BiZr4Te3 (space group Pmmn); r²SCAN+D4; calculated band gap 0.00 eV
MgP₂ (space group P4₃2₁2); HSE06 hybrid DFT; calculated band gap 2.15 eV
YAgTe2 (space group P-421m); HSE06 with spin-orbit coupling; calculated band gap 1.39 eV
alpha-Cd3P2 (space group P42/nmc); HSE06 hybrid DFT; calculated band gap 0.67 eV [experimental value: band gap = 0.5 eV (tetragonal, approximate value)]
Ra2AgScO4 (space group P4/mmm); G0W0 with spin-orbit coupling; calculated band gap 3.35 eV
βII-Li₃O₄V; HSE06 hybrid DFT; calculated band gap 5.74 eV [experimental value: optical gap = 3.87 eV (single crystal, UV-visible transmission edge)]
Si₂Sr (space group Pnma); DD-r²SCANH with spin-orbit coupling; calculated band gap 1.07 eV [experimental value: Si2Sr (P4332): band gap = 0.04 eV (polycrystal, electrical transport)]
CdNa₆O₃₆Ru₅Sr₁₈ (space group P3̄); HSE06 hybrid DFT; calculated band gap 0.00 eV
In₂Mo₃O₁₂ (space group Pbcn); HSE06 hybrid DFT; calculated band gap 5.63 eV
La17TmBi6O36 (space group P1); r²SCANh (remark: 4f levels left out); calculated band gap 3.71 eV
AgInTe₄Zn₂ (space group I4̄2m); G0W0 with spin-orbit coupling; calculated band gap 1.40 eV
cubic perovskite O₃SrTi; TASK; calculated band gap 2.66 eV [experimental value: band gap = 3.2 eV (298 K)]
hemimorphite (Zn₄Si₂O₇(OH)₂·H₂O); HSE06 hybrid DFT; calculated band gap 5.23 eV
BiInO₂ (space group P6₃/mmc); GGA-PBEsol; calculated band gap 0.00 eV
Ni5Rh3 (space group Cmmm); r2SCAN meta-GGA; calculated band gap 0.00 eV
AuPd₂Zr₂ (space group Cmcm); r2SCAN meta-GGA; calculated band gap 0.00 eV